We ran DFT (r2SCAN) on Fe$_2$MnGa (#139) and found that its largest atomic moment is 3.50 μB and its size of the spin polarisation at Fermi level is 0.0 %.

When Mn2NiBe (Pmma) is calculated with r2SCAN+rVV10, the volume is 11.6 Å³ per atom.

In the lab, BaAg2GeS4 (I-42m) shows a volume of 23.36 Å³/atom (diffraction). We ran DFT (r2SCAN) on BaAg$_2$GeS$_4$ (#23) and found that its volume is 23.9 Å³ per atom.

When ScNiB4 (Cmmm) is calculated with PBEsol, quasi-harmonic to first order, the mean linear thermal expansion at 300 K by PBEsol is 7.4 10⁻⁶/K, the mean linear thermal expansion from 300 to 1000 K by PBEsol is 9.6 10⁻⁶/K, the mean Grüneisen parameter at 300 K by PBEsol is 1.51 and the thermal pressure coefficient at 300 K by PBEsol is 4.77 MPa/K.

When K2MnP2O7 (P-421m) is calculated with r2SCAN+U, the density is 2.78 g/cm³ and the energy above competing phases is 8 meV/atom.

We ran DFT (r2SCAN) on Mn2FeGe2 (Pmma) and found that its largest atomic moment is 3.56 μB, its magnetisation is 1.39 T, its size of the spin polarisation at Fermi level is 24 % and its lead of parallel spins over the best other order is 24 meV per magnetic atom.

We ran r2SCAN+rVV10 on Cu$_3$ICl$_2$ (#119) and found that its density is 5.04 g/cm³, its energy above competing phases is 39 meV/atom and its cohesive energy is 3.17 eV/atom.

We ran r2SCAN+D4 on LiH$_2$PO$_4$·H$_2$O (#5) and found that its volume is 9.9 Å³ per atom.